Simulation summary

We ran DFT-PBEsol on Zn4Sn4PNAs6 [P1, No. 1] and found that its lattice parameter along the a axis is 6.918 angstrom, its unit-cell parameter b is 6.955 angstrom, its unit cell dimension c is 8.058 angstrom, its mass per unit volume is 5.577 g/cm³ and its mean nearest-neighbour (NN) spacing is 2.316 angstrom.

When AgCu2GaS4 [Pmn2_1, No. 31] (uniaxial [001] strain of -2%) is calculated with PET-OMAD-S (machine-learned potential), the V/N is 18.7 Å3/atom.

We ran DFT-r2SCAN on VP [I4_1md, No. 109] and found that its elastic constant C44 is 125.3 GPa, its νH is 0.236, its polycrystalline longitudinal sound velocity is 8.181 km s⁻¹, its vt (polycrystal) is 4.807 km s⁻¹ and its Debye temperature (elastic) is 671.6 K.

We ran GW (G0W0@r2SCAN) on C4H5NO3 [P212121] (at 2 GPa) and found that its calculated min. direct gap is 7.251 eV.

When SrZnO2 [P4/mmm, No. 123] is calculated with optB88-vdW, the V/N is 14.1 Å3/atom. In experiments on SrZnO2 (Pnma), the volume is 13.90 Å³/atom (diffraction).

When L12 Fe3Ga [Pm-3m, No. 221] (uniaxial [110] strain of +2%) is calculated with DFT-PBEsol, the V/N is 11.7 Å3/atom. Experiment gives unstrained Fe3Ga (Pm-3m) a volume of 12.45 Å³/atom (diffraction).

We ran DFT-HSE06 on RbCN [R3m, No. 160] and found that its V/N is 22.6 Å3/atom.

We ran DFT-PBEsol on Ba3PbO5 [P-43m, No. 215] and found that its lowest q = 0 optical phonon frequency ν_opt (minus sign if imaginary) is 38.61 cm⁻¹.

We ran DFT-r2SCAN on ordered Ge0.75Sn0.25S0.75Te0.25 [Amm2, No. 38] and found that its mass per unit volume is 4.836 g/cm³, its mean nearest-neighbour (NN) spacing is 2.597 angstrom, its lattice parameter along the a axis is 3.857 angstrom, its unit-cell parameter b is 11.46 angstrom, its unit cell dimension c is 8.708 angstrom and its average distance from the Ge site to its 6 nearest neighbors is 2.897 angstrom.

When ordered Sn2.5Si1.5Pb [Imm2, No. 44] (lattice fixed to that of Sn5Ge2Si3) is calculated with DFT-r2SCAN, the calculated bandgap is 0.00 eV.

We ran HISS+SOC on NaNbSe2 [P-6m2] and found that its elastic constant C33 is 134.9 GPa, its elastic constant C44 is 26.78 GPa, its νH is 0.261, its polycrystalline longitudinal sound velocity is 4.735 km s⁻¹, its vt (polycrystal) is 2.693 km s⁻¹ and its Debye temperature (elastic) is 327.4 K.

When TiSnTaSe6 [P3m1] is calculated with BEEF-vdW, the DOS near EF (about ±0.2 eV) is 0.382 states/eV per atom.

We ran PET-OMAD-S+D3(BJ) (machine-learned potential) on AgAlS2 [Pna21] (+1.5% uniaxial strain along [001]) and found that its E_strain is 0.978 meV atom⁻¹ and its uniaxial normal stress (compression negative) is 1.162 GPa.

We ran r2SCAN+D3(BJ) on C3Te2 [Cmce, No. 64] (at a pressure of 4 GPa) and found that its V/N is 17.1 Å3/atom.

We ran AK13 on Cs2Ba2STe2 [C2/m] and found that its calculated bandgap is 3.87 eV.

When KSrHgSb [P-43m, No. 215] is calculated with DFT (LDA), the V/N is 30.2 Å3/atom.

When Pt4CoAl5 [P4/mmm, No. 123] (+1.5% shear deformation between [001] and [100]) is calculated with DFT-r2SCAN, the DOS near EF (about ±0.2 eV) is 0.310 states/eV per atom, the spin polarization near EF is 5.34 % and the maximum site-projected spin moment is 1.049 Bohr magnetons.

We ran DFT-r2SCAN on InGa3N3Sb [Cm, No. 8] ((001) in-plane biaxial strain of -2.4%) and found that its DOS near EF (about ±0.2 eV) is 0.172 states/eV per atom and its average in-plane normal stress (+ tensile, − compressive) is -2.077 GPa.

When La3Cu2Zn4 [C2/m] (+1.2% shear strain between [100] and [010]) is calculated with r2SCAN+D3(BJ)-ATM, the DOS near EF (about ±0.2 eV) is 0.768 states/eV per atom, the E_strain is 0.202 meV atom⁻¹ and the τ_shear is 0.248 GPa.

When ordered NbCoSi0.5Ge0.5 [P-4m2, No. 115] (uniaxial [001] strain of +2.4%) is calculated with DFT-HSE06 (remark: doubtful), the electron band mass is 1.37 m_e.

We ran r2SCAN+rVV10 on Fe7Sn7F34 [C2/m, No. 12] (remark: not the ground state) and found that its V/N is 13.8 Å3/atom.

When MgFe2Pd9 [I4/mmm, No. 139] (I4/mmm ordering, 56% unlike pairs) is calculated with N12, the DOS near EF (about ±0.4 eV) is 0.985 states/eV per atom, the spin polarization near EF is -34.86 % and the maximum site-projected spin moment is 3.089 Bohr magnetons.

When HfZrPtS6 [P3m1] is calculated with rev-vdW-DF2, the lattice parameter along the a axis is 3.607 angstrom, the unit cell dimension c is 16.74 angstrom, the mass per unit volume is 5.785 g/cm³ and the mean nearest-neighbour (NN) spacing is 2.502 angstrom.

We ran SevenNet-l3i5 (machine-learned potential) on Ni5GeSi [P4/mmm, No. 123] and found that its E_form is -0.36 eV/atom.

When LiMgPtAs [F-43m, No. 216] is calculated with DFT-r2SCAN, the E_form is -0.64 eV/atom.

When Sm2CrMoO8 [I-4m2, No. 119] (uniaxial [001] strain of +3%) is calculated with DFT-PBEsol, the DOS near EF (about ±0.4 eV) is 1.382 states/eV per atom, the spin polarization near EF is 97.93 %, the maximum site-projected spin moment is 5.286 Bohr magnetons, the E_strain is 6.818 meV atom⁻¹ and the uniaxial normal stress (compression negative) is 4.765 GPa.

We ran DFT-PBEsol on Mg2PbO4 [C2/m, No. 12] and found that its E_form is -1.94 eV/atom.

We ran DFT (LDA) on AgZnSeH [R-3m, No. 166] and found that its electron band mass is 0.33 m_e.

We ran MACE-MPA-0 (machine-learned potential) on Rh2CoPtAl4 [R-3m, No. 166] ((0001) in-plane biaxial strain of -1%) and found that its E_strain is 3.053 meV atom⁻¹ and its average in-plane normal stress (+ tensile, − compressive) is -3.711 GPa.

When Fe3Pb2 [R-3m, No. 166] is calculated with DFT-r2SCAN, the magnetic moment is 1.46 μ_B/atom.

When Al2Te2S3 [C2/m] is calculated with HSE06+D3, the calculated bandgap is 1.28 eV.

We ran SevenNet-l3i5 (machine-learned potential) on ordered Hf0.5Ti0.5MoO5 [P-1, No. 2] (uniaxial [001] strain of +2.4%) and found that its E_strain is 5.907 meV atom⁻¹ and its uniaxial normal stress (compression negative) is 4.794 GPa.